Computed values

r²SCAN+rVV10 predicts that AgSc$_{4}$C$_{2}$I (P$\bar{6}$m2, No. 187) has a calculated energy band gap of 0.00 eV. r²SCAN predicts that Sn$_{3}$PdSr (I4mm, No. 107) has a calculated energy band gap of 0.00 eV. HSE gives AuCsSe$_{4}$ (C2/m, No. 12) a calculated energy band gap of 1.13 eV. HSE predicts that InMgAgTe$_{3}$ (Cm, No. 8) has a calculated energy band gap of 1.24 eV. HSE06+D3 gives hexaiododisilane (R$\bar{3}$, No. 148) a calculated energy band gap of 3.67 eV. In experiments on MnBr2 (P-3m1), the band gap is 5.1 eV (film, 2 layers, 1.7 K, scanning tunnelling spectroscopy). r²SCAN+U+rVV10 gives manganese bromide (I$\bar{4}$2d, No. 122) a calculated energy band gap of 4.21 eV. HSE gives TaCuRb$_{2}$S$_{4}$ (Fddd, No. 70) a calculated energy band gap of 2.97 eV. HSE predicts that Bi$_{2}$BaNa$_{4}$Te (P4/mmm, No. 123) has a calculated energy band gap of 0.00 eV. HSE gives palladium chloride (Pnnm, No. 58) a calculated energy band gap of 2.40 eV. DD-RSH-CAM with spin-orbit coupling gives HgBaSiTe$_{4}$ (I$\bar{4}$, No. 82) a calculated energy band gap of 1.04 eV. G0W0 with spin-orbit coupling gives InNaH$_{4}$ (Cmcm, No. 63) a calculated energy band gap of 6.71 eV. HSE gives ZnLa$_{2}$O$_{2}$S$_{2}$ (P4$_{2}$/nmc, No. 137) a calculated energy band gap of 3.54 eV. HSE predicts that GeSbTe$_{3}$ (R$\bar{3}$, No. 148) has a calculated energy band gap of 0.58 eV. HSE predicts that LaTlO$_{2}$ (R$\bar{3}$m, No. 166) has a calculated energy band gap of 2.76 eV. HSE gives GaLu$_{2}$TlS$_{4}$ (R$\bar{3}$m, No. 166) a calculated energy band gap of 1.50 eV. evGW0 gives K2Li2(SeO3)(SeO4) (Pc) a calculated energy band gap of 7.63 eV. r²SCAN gives Bi$_{3}$HgZr$_{5}$ (P6$_{3}$/mcm, No. 193) a calculated energy band gap of 0.00 eV. HSE gives NaWO$_{3}$(OH)·H$_{2}$O (P2$_{1}$, No. 4) a calculated energy band gap of 3.53 eV. HSE predicts that WK$_{4}$Cs$_{2}$O$_{6}$ (P$\bar{3}$m1, No. 164) has a calculated energy band gap of 3.16 eV. HSE predicts that BiLi$_{2}$SeBr$_{3}$ (R3m, No. 160) has a calculated energy band gap of 2.08 eV. HSE predicts that CdCs$_{2}$I$_{2}$Cl$_{2}$ (I4/mmm, No. 139) has a calculated energy band gap of 3.41 eV. G0W0 with spin-orbit coupling predicts that CdLaAsI$_{2}$ (R3m, No. 160) has a calculated energy band gap of 1.80 eV. HSE predicts that SrLi$_{4}$As$_{2}$ (R$\bar{3}$m, No. 166) has a calculated energy band gap of 1.47 eV. In the lab, BaAl2O(BO3)2 (R32) shows an optical gap of 6.19 eV. HSE gives BaAl2O(BO3)2 (R32) a calculated energy band gap of 6.38 eV.